La$_3$Np$_2$O$_{10}$ in P$\bar{1}$, No. 2 was studied in r2SCAN+U, where its atomic volume equals 14.3 Å³ per atom.

Within r2SCAN+rVV10, Cs3Pr2YSe6 in C2/m is found to have an atomic volume of 33.8 Å³ per atom.

Within r²SCAN, Sr$_6$PtAg$_2$ in P2$_1$/c, No. 14 is found to have an atomic volume of 39.1 Å³ per atom.

C$_{10}$H$_{10}$N$_2$O$_2$S in Cc, No. 9 was studied in r2SCAN+rVV10, where its atomic volume equals 10.0 Å³ per atom.

Cm$_3$P$_2$S in Immm, No. 71 was studied in r²SCAN, where its atomic volume equals 23.6 Å³ per atom.

V$_2$O$_3$ in P2$_1$/c, No. 14 was studied in r2SCAN+U, where its atomic volume equals 11.2 Å³ per atom. As measured, V2O3 (R-3c) has a volume of 9.86 Å³/atom (diffraction).

Within r²SCAN, Na$_2$LuMoO$_4$(PO$_4$) in Ibca, No. 73 is found to have an atomic volume of 14.0 Å³ per atom.

BiMnVO$_5$ in P$\bar{1}$, No. 2 was studied in r2SCAN+U, where its atomic volume equals 13.7 Å³ per atom.

Within r²SCAN, SrCu2Sb2 in P4/nmm is found to have an atomic volume of 22.4 Å³ per atom.

Tl$_2$SmErS$_4$ in P2/m, No. 10 was studied in r2SCAN+rVV10, where its atomic volume equals 26.0 Å³ per atom.

ZnSeO4 in Pmn21 was studied in r²SCAN, where its atomic volume equals 11.7 Å³ per atom.

Cs2LaAcO4 in P2/m was studied in r²SCAN, where its atomic volume equals 22.1 Å³ per atom.

Within r²SCAN, hexagonal FeNiGe is found to have an atomic volume of 12.1 Å³ per atom.

FeTiF6 in C2 was studied in r2SCAN+U, where its atomic volume equals 12.7 Å³ per atom.

Within r2SCAN+U, Ba$_2$UO$_4$ in Pbam, No. 55 is found to have an atomic volume of 18.6 Å³ per atom.

VOF3 in Pc was studied in r2SCAN+rVV10, where its atomic volume equals 12.2 Å³ per atom. Experimentally, VOF3 (P21/c) has a volume of 13.02 Å³/atom (183 K, diffraction).

Y$_2$NiGe$_3$ in P6/mmm, No. 191 was studied in r²SCAN, where its atomic volume equals 19.6 Å³ per atom.

Within r²SCAN, HfTiSi in P4/nmm, No. 129 is found to have an atomic volume of 17.2 Å³ per atom.

Within r2SCAN+rVV10, Tl$_3$CaPu$_2$S$_6$ in C2/m, No. 12 is found to have an atomic volume of 26.4 Å³ per atom.

Sr$_3$MnN$_4$ in P1, No. 1 was studied in r²SCAN, where its atomic volume equals 16.5 Å³ per atom.

Within r²SCAN, KRa$_4$F$_{10}$ in I4/m, No. 87 is found to have an atomic volume of 21.4 Å³ per atom.

Within r2SCAN+rVV10, Ba$_2$PdSn in R3m, No. 160 is found to have an atomic volume of 42.4 Å³ per atom.

Within r2SCAN+U+rVV10, Tl$_5$Ti$_2$Cl$_{12}$ in C2, No. 5 is found to have an atomic volume of 27.9 Å³ per atom.

Within r²SCAN, NiSiAsO in P4/nmm, No. 129 is found to have an atomic volume of 13.7 Å³ per atom.

Within r²SCAN, Mg4PuN5 in I4/m is found to have an atomic volume of 10.8 Å³ per atom.

double perovskite Ba$_2$YRuO$_6$ was studied in r²SCAN, where its atomic volume equals 14.6 Å³ per atom. Experiment gives it a volume of 14.50 Å³/atom (diffraction).

Ce$_2$Ni$_3$Si$_5$ in Ibam, No. 72 was studied in r²SCAN, where its atomic volume equals 15.6 Å³ per atom.

Within r²SCAN, Y2ScGa in P4/mmm is found to have an atomic volume of 26.4 Å³ per atom.

Within r²SCAN, 2H-Ce$_2$Ni$_7$ is found to have an atomic volume of 13.9 Å³ per atom. In the lab, it shows a volume of 14.39 Å³/atom (diffraction).

Cr$_3$CoP$_4$ in Pm, No. 6 was studied in r²SCAN, where its atomic volume equals 13.1 Å³ per atom.

Cu$_2$HfTeSeS in C2/m, No. 12 was studied in r²SCAN, where its atomic volume equals 22.9 Å³ per atom.

Within r²SCAN, Ca2Pd3P3 in Immm is found to have an atomic volume of 17.8 Å³ per atom.